HSE06 gives InSbCl6 (#12) a calculated minimum direct band gap of 2.831 eV. evGW0@r2SCAN predicts that Cd4GeSiO8 (#10) (+2.4% equibiaxial strain in (010)) has a calculated minimum direct band gap of 1.759 eV. HSE06 gives Tl2CdTiS4 (I-42m) a calculated minimum direct band gap of 2.347 eV and a hole effective mass (harmonic mean over directions) of 0.692 m_e. r²SCAN predicts that ordered Ti0.5Zr0.5O2 (#12) has a calculated minimum direct band gap of 3.768 eV. Measurements on Ti0.5Zr0.5O2 (alloy, Pbcn) find a band gap of 3.65 eV (diffuse reflectance at room temperature). mBEEF gives stibnite antimony trisulfide (-0.75% equibiaxial strain in (100)) a calculated minimum direct band gap of 1.647 eV. When unstrained Sb2S3 (Pnma) is measured, the smallest direct gap is 1.72 eV (single crystal, optical absorption). r2SCAN+D3(BJ) predicts that Mo3S5Se (#156) has a calculated minimum direct band gap of 1.271 eV. MGGAC gives ZnCd2Mg3S6 (#156) a calculated minimum direct band gap of 2.861 eV. PBEsol predicts that cubic lead zirconate has a calculated minimum direct band gap of 2.320 eV.